First-principles data

When HfSc<sub>2</sub>C<sub>2</sub> (Immm, no. 71) is calculated with HSE, the volume is 15.3 Å³ per atom.

When AuPtAg<sub>10</sub> (Fmmm, no. 69) is calculated with SOGGA, the volume is 16.2 Å³ per atom.

When Ti<sub>4</sub>MoC<sub>5</sub> (I4/m, no. 87) is calculated with PET-OMAD-S (machine-learned potential), the volume is 9.9 Å³ per atom.

We ran r²SCAN+rVV10 on WSTe (C2/m, no. 12) and found that its volume is 21.9 Å³ per atom.

We ran r²SCAN+SOC on ZnSrBa<sub>2</sub>S<sub>4</sub> (P2/m, no. 10) and found that its volume is 27.6 Å³ per atom.

When Ga<sub>2</sub>InAlN<sub>2</sub>As<sub>2</sub> (Pm, no. 6) is calculated with HSE, the volume is 17.3 Å³ per atom.

We ran BEEF-vdW on Ir<sub>2</sub>Mn (Cmmm, no. 65) and found that its volume is 14.0 Å³ per atom.

We ran PET-OMAD-S (machine-learned potential) on V3Mo (C2/m) and found that its volume is 13.5 Å³ per atom.

In experiments on TiMgO3 (R-3), the volume is 10.25 Å³/atom (diffraction). When TiMgO<sub>3</sub> perovskite (Pnma, no. 62) is calculated with HSE, the volume is 9.8 Å³ per atom.

In the lab, SnSrO3 (Pnma) at ambient pressure shows a volume of 13.07 Å³/atom (diffraction). We ran GGA-PBEsol on SnSrO<sub>3</sub> (Pm-3m, no. 221) (pressure: 10 GPa) and found that its volume is 12.6 Å³ per atom.

We ran r²SCAN on LaRh2Zn3 (P6/mmm) and found that its volume is 17.5 Å³ per atom.

When Al<sub>6</sub>Si<sub>5</sub> (R-3c, no. 167) is calculated with HSE, the volume is 19.1 Å³ per atom.

We ran r²SCAN+rVV10 on Ir7In (Fm-3m) and found that its volume is 14.6 Å³ per atom.

We ran GGA-PBEsol on SnRh<sub>2</sub>Cr (I4/mmm, no. 139) (uniaxial strain ε = -2% along [110]) and found that its volume is 14.6 Å³ per atom.

We ran r²SCAN on AlBa<sub>3</sub>O<sub>4</sub>F (I4/mcm, no. 140) and found that its volume is 16.7 Å³ per atom.

We ran DFT-LDA on Nb<sub>2</sub>Ti (P6<sub>3</sub>/mmc, no. 194) and found that its volume is 16.9 Å³ per atom.

We ran GGA-PBEsol on Co7Al (Fm-3m) (-1.5% uniaxial strain along [001]) and found that its volume is 10.6 Å³ per atom.

When Bi<sub>4</sub>SnS<sub>7</sub> (P-3m1, no. 164) (uniaxial strain ε = +1.2% along [11-20]) is calculated with DFT-LDA, the volume is 24.3 Å³ per atom.

We ran AM05 on MgYLa<sub>2</sub> (Pmmm, no. 47) and found that its volume is 31.8 Å³ per atom.

We ran WC on SnSi<sub>5</sub>C<sub>6</sub> (Pmm2, no. 25) and found that its volume is 11.2 Å³ per atom.

We ran SG4 on BiSrAsO<sub>6</sub> (P312, no. 149) and found that its volume is 14.3 Å³ per atom.

When Tl<sub>3</sub>Na<sub>2</sub>Br<sub>5</sub> (C2/m, no. 12) is calculated with GAM, the volume is 36.1 Å³ per atom.

When Ti<sub>2</sub>WTaC<sub>4</sub> (R3m, no. 160) is calculated with vdW-DF3-opt1, the volume is 10.3 Å³ per atom.

When AlBaP<sub>2</sub>O<sub>8</sub> (P-3m1, no. 164) is calculated with SCAN+rVV10, the volume is 13.2 Å³ per atom.

When ZnBeSe<sub>2</sub> (Pna2<sub>1</sub>, no. 33) (pressure: 6 GPa) is calculated with r²SCAN, the volume is 18.4 Å³ per atom.

When Zn<sub>2</sub>Hg<sub>3</sub>Se<sub>2</sub>Te<sub>3</sub> (Imm2, no. 44) is calculated with GGA-PBEsol, the volume is 29.3 Å³ per atom.

We ran HISS on V2TaMoSi4 (Pmm2) and found that its volume is 13.8 Å³ per atom.

As measured, Hf3N4 (I-43d) has a volume of 10.75 Å³/atom (diffraction). We ran r²SCAN+D3(BJ) on cubic Hf<sub>3</sub>N<sub>4</sub> (I-43d, no. 220) and found that its volume is 10.7 Å³ per atom.

We ran GGA-PBEsol on Zn<sub>4</sub>YLa<sub>3</sub>Ca<sub>4</sub> (Cm, no. 8) (remark: doubtful: it relaxed to a cell whose proportions differ from the given one's by over 8%) and found that its volume is 28.4 Å³ per atom.

When GaInAsSb (P3m1) is calculated with r²SCAN, the volume is 28.7 Å³ per atom.

We ran HSE on GaKTe<sub>2</sub> (I4/mcm, no. 140) and found that its volume is 32.9 Å³ per atom.

We ran r²SCAN on RhNiCu (P3m1) and found that its volume is 12.2 Å³ per atom.